CuAu-I-type Ga2SbAs
functional: RPBE+SOC
volume: 28 Å³/atom

hexagonal close-packed iridium, +1% isotropic strain within the (0001) plane
functional: MEAM (force field)
volume: 14 Å³/atom
measured: unstrained Ir (Fm-3m): volume 14.15 Å³/atom (diffraction)

WMoN2 in P63/mmc
functional: r2SCAN meta-GGA
volume: 10 Å³/atom

ferruccite (NaBF4) in Cmcm
functional: r2SCAN meta-GGA
volume: 12 Å³/atom
measured: volume 12.11 Å³/atom (diffraction)

hexagonal Ta3AlC2 in P6_3/mmc, ε_[0001] = +3%, uniaxial
functional: DFT-LDA
volume: 13 Å³/atom
measured: unstrained Ta3AlC2 (P63/mmc): volume 13.32 Å³/atom (293 K, diffraction)

trigonal iridium ditelluride in P-3m1, +3% isotropic strain within the (0001) plane
functional: PBE+D3(BJ)
volume: 24 Å³/atom
measured: unstrained IrTe2 (C2): volume 23.77 Å³/atom (100 K, diffraction)

Hf3ZrO8 in Pmm2, +0.8% biaxial strain in the (100) plane
functional: DFT (PBEsol)
volume: 11 Å³/atom

tetragonal Ba3In2O5F2 in I4/mmm
functional: r2SCAN meta-GGA
volume: 17 Å³/atom

cubic KCdWNbO6 in F-43m
functional: r2SCAN meta-GGA
volume: 12 Å³/atom

Ga4NAs3 in Cmmm, at 12 GPa
functional: GFN1-xTB (tight binding)
remark: doubtful: it relaxed to a cell whose proportions differ from the given one's by over 8%
volume: 15 Å³/atom

K2BiPb3 in R-3m
functional: r2SCAN meta-GGA
volume: 36 Å³/atom

trigonal WMoS3Te in P3m1, +2% isotropic strain within the (0001) plane
functional: DFT-LDA
volume: 19 Å³/atom

trigonal titanium dioxide in P3_121, ε_[1-100] = +0.8%, uniaxial
functional: GFN1-xTB (tight binding)
volume: 17 Å³/atom
measured: unstrained TiO2 (P42/mnm): volume 10.38 Å³/atom (diffraction)

tetragonal LaSiGeTaO8 in I-4m2
functional: PET-OMAD-S (machine-learned potential)
volume: 12 Å³/atom

orthorhombic Ge2Si3 in Imm2
functional: DFT (PBEsol)
volume: 21 Å³/atom

tetragonal Co2PdPtCu4 in P4mm, +1.5% isotropic strain within the (001) plane
functional: DFT (PBE)
volume: 13 Å³/atom

tetragonal Ba3Hf2TiO9 in P4/mmm
functional: MACE-MPA-0 (machine-learned potential)
volume: 14 Å³/atom

orthorhombic TiW in Cmmm, +1% isotropic strain within the (010) plane
functional: PET-OMAD-S (machine-learned potential)
volume: 16 Å³/atom

monoclinic TaMo3CN in Cm, +1.5% isotropic strain within the (001) plane
functional: DFT (PBEsol)
volume: 13 Å³/atom

monoclinic HfSSe in C2/m
functional: r²SCAN+rVV10
volume: 24 Å³/atom

orthorhombic IrNi3 in Pmm2
functional: BLYP
volume: 13 Å³/atom

rock-salt hafnium carbide
functional: DFT-LDA
volume: 12 Å³/atom

cubic AlCNi3 in Pm-3m, -1.5% isotropic strain within the (001) plane
functional: DFT-LDA
volume: 10 Å³/atom

TaSi in P63/mmc, at 3 GPa
functional: MACE-MPA-0 (machine-learned potential)
volume: 20 Å³/atom

monoclinic PtNi3Si4 in Pm, ε_[010] = -1.5%, uniaxial
functional: CHGNet 0.3.0 (machine-learned potential)
volume: 13 Å³/atom

tetragonal sodium bismuth sulfide in I4_1/amd
functional: DFT (PBEsol)
volume: 23 Å³/atom

monoclinic Y3Sc4N7 in C2/m
functional: r2SCAN meta-GGA
volume: 13 Å³/atom

Fe2S3O12 in R-3, +2% biaxial strain in the (0001) plane
functional: DFT (PBEsol)
volume: 13 Å³/atom
measured: unstrained Fe2S3O12 (R-3): volume 12.75 Å³/atom (diffraction)

trigonal FePtNi in P3m1
functional: PET-OMat-S (machine-learned potential)
volume: 13 Å³/atom

tetragonal Ti2Ag in I4/mmm, ε_[110] = +1.5%, uniaxial
functional: EAM (force field)
volume: 18 Å³/atom

hexagonal zirconium nitride in P6_3/mmc, +1.5% isotropic strain within the (0001) plane
functional: DFT (PBEsol)
volume: 12 Å³/atom
measured: unstrained ZrN (Fm-3m): volume 11.99 Å³/atom (diffraction)

rhombohedral HfZr2NbO8 in R-3m, at a pressure of 5 GPa
functional: DFT (PBEsol)
volume: 10 Å³/atom